First-principles data

Formula	Symmetry	Method	Remark	Result	measured
LiPbMgCl₅	No. 15	r2SCAN+rVV10	-	theoretical minimum direct band gap 3.69 eV; theoretical SOC-corrected band gap 3.24 eV	-
NdPmAl₂O₆	No. 44	hybrid DFT (HSE06)	4f levels left out	theoretical minimum direct band gap 5.37 eV	-
MgTeF₆	No. 148	hybrid DFT (HSE06)	-	theoretical minimum direct band gap 5.74 eV; theoretical SOC-corrected band gap 5.51 eV; theoretical minimum direct band gap with spin-orbit coupling 5.53 eV	-
Cs₂Ag₂MnCl₆	No. 12	hybrid DFT (HSE06)	-	theoretical minimum direct band gap 3.56 eV	-
Cs₂CuNbSe₄	No. 70	hybrid DFT (HSE06)	-	theoretical minimum direct band gap 2.91 eV; theoretical SOC-corrected band gap 2.51 eV	-
TiGeTe₄	No. 36	r2SCAN+rVV10	-	theoretical minimum direct band gap 0.45 eV; theoretical SOC-corrected band gap 0.23 eV	-
Na2PbNpF8	Pmmm	DFT (r2SCAN)	-	theoretical minimum direct band gap 1.58 eV; theoretical SOC-corrected band gap 1.52 eV	-
Ca₂AgIrO₆	No. 1	DFT (r2SCAN)	-	theoretical minimum direct band gap 0.40 eV; theoretical SOC-corrected band gap 0.26 eV	-
Eu₂SI₂	No. 166	hybrid DFT (HSE06)	-	theoretical minimum direct band gap 1.78 eV	-
BaPb2(CO3)2F2	R-3m	hybrid DFT (HSE06)	-	theoretical minimum direct band gap 5.45 eV; theoretical SOC-corrected band gap 5.04 eV; theoretical minimum direct band gap with spin-orbit coupling 5.06 eV	-
AgPtCl2F4	C2/m	hybrid DFT (HSE06)	-	theoretical minimum direct band gap 0.67 eV	-
TlLuSe₂	No. 166	hybrid DFT (HSE06)	-	theoretical minimum direct band gap 2.51 eV; theoretical SOC-corrected band gap 1.28 eV; theoretical minimum direct band gap with spin-orbit coupling 2.35 eV	-
CaB₂C₂	No. 140	hybrid DFT (HSE06)	-	theoretical minimum direct band gap 1.67 eV; theoretical SOC-corrected band gap 1.00 eV	-
C20H42S2	P-1	r2SCAN+rVV10	-	theoretical minimum direct band gap 4.88 eV	-
K₄PdP₂S₈	No. 2	hybrid DFT (HSE06)	-	theoretical minimum direct band gap 2.82 eV; theoretical SOC-corrected band gap 2.82 eV	-
Rb₂K₃RuO₆	No. 12	hybrid DFT (HSE06)	-	theoretical minimum direct band gap 1.50 eV	-
SmHoBr₃	No. 12	hybrid DFT (HSE06)	4f levels left out	theoretical minimum direct band gap 1.24 eV	-
Rb₂CaMgSb₂	No. 115	hybrid DFT (HSE06)	-	theoretical minimum direct band gap 1.90 eV; theoretical SOC-corrected band gap 1.66 eV; theoretical minimum direct band gap with spin-orbit coupling 1.72 eV	-
Tl₂MnGeTe₄	No. 121	r2SCAN+rVV10	-	theoretical minimum direct band gap 0.57 eV; theoretical SOC-corrected band gap 0.43 eV	-
Mg₂In₂Te₅	No. 164	r2SCAN+rVV10	-	theoretical minimum direct band gap 0.87 eV; theoretical SOC-corrected band gap 0.63 eV	-
Rb₂NpBr₄F₂	No. 12	hybrid DFT (HSE06)	-	theoretical minimum direct band gap 3.21 eV	-
Ba₂Te₃O₁₀	No. 12	DFT (r2SCAN)	-	theoretical minimum direct band gap 0.72 eV; theoretical SOC-corrected band gap 0.68 eV	-
AgTcCl₆	No. 12	hybrid DFT (HSE06)	-	theoretical minimum direct band gap 1.02 eV	-
Rb₃Zn₂PdF₉	No. 164	hybrid DFT (HSE06)	-	theoretical minimum direct band gap 3.82 eV	-
LiFeAs₂O₇	No. 5	hybrid DFT (HSE06)	-	theoretical minimum direct band gap 4.32 eV	-
KTi₂Cl₆	No. 12	hybrid DFT (HSE06)	-	theoretical minimum direct band gap 0.98 eV	-
Rb2Ac2PaS6	C2/m	r2SCAN+rVV10	-	theoretical minimum direct band gap 0.93 eV; theoretical SOC-corrected band gap 0.73 eV	-
B-type Sc₂O₃	-	hybrid DFT (HSE06)	-	theoretical minimum direct band gap 5.51 eV; theoretical SOC-corrected band gap 5.23 eV	Sc2O3 (Ia-3): band gap 5.9 eV (single crystal), band gap 6.3 eV
CsAgYCl₅	No. 15	hybrid DFT (HSE06)	-	theoretical minimum direct band gap 4.80 eV; theoretical SOC-corrected band gap 4.77 eV	-
Cs5CrCl8	Cmmm	hybrid DFT (HSE06)	-	theoretical minimum direct band gap 4.32 eV	-
LaZrSbO₆	No. 163	hybrid DFT (HSE06)	-	theoretical minimum direct band gap 5.48 eV; theoretical SOC-corrected band gap 5.39 eV; theoretical minimum direct band gap with spin-orbit coupling 5.47 eV	-
Li2SrCeCl8	P2/m	hybrid DFT (HSE06)	-	theoretical minimum direct band gap 2.61 eV; theoretical SOC-corrected band gap 2.46 eV; theoretical minimum direct band gap with spin-orbit coupling 2.46 eV	-